First-principles data

Crystal, Space group, System, Theory, Remark, Total magnetic moment per atom [Bohr magnetons per atom], experimental value
GeMoO4, I41md, -, BLYP, -, 0.27, -
Rb2VF4, I4/mmm, -0.5% biaxial strain parallel to (001), r2SCAN+D3(BJ), -, 0.00, -
NiCo3, Pm-3m, lattice parameters set to MoCo3 values, GGA-PBEsol, -, 1.41, -
BaLaMnO4, I4mm, -, optB88-vdW, -, 0.57, -
LaCo2SbAs, Fmm2, -, PBEsol+SOC, -, 0.33, -
Mn2CoGa, P4mm, -, mTASK, -, 2.28, "Mn2CoGa (F-43m): net moment = 0.512 μB/atom (at 2 K, by magnetometry, on a single crystal)"
Sr2Fe2OSe2F2, I4/mmm, under an applied pressure of 12 GPa, LDA, -, 0.67, -
Cs2VI3F, Immm, uniaxial strain ε = +3% along [010], HSE06, -, 0.43, -
TiCo2Pt, P4/mmm, "-2.25% biaxial strain in the (001) plane, other dimensions held", r2SCAN+rVV10, doubtful, 0.46, -
Ni2Co3, I4/mmm, -, MS1, -, 1.36, "Co0.6Ni0.4 (alloy, Fm-3m): saturation moment per atom = 1.33 μB"
Pb4ZnCuO6, C2/m, lattice parameters set to Ba4ZnCuO6 values, AM05, "doubtful: the run may have ended in a false, metastable or unconverged electronic or spin state", 0.00, -
MnCu, P4/mmm, -, optB88-vdW, -, 0.00, -
ReTiMoS6, P3m1, -, rVV10, -, 0.06, -
ScCo2Zr, Fm-3m, -, v2-sregTM, -, 0.30, -
EuMnCoP2, I-4m2, -, r²SCAN, doubtful: it relaxed to a cell whose proportions differ from the given one's by over 8%, 1.78, -
TiFePt2, Fmmm, -, HSE06, -, 0.82, -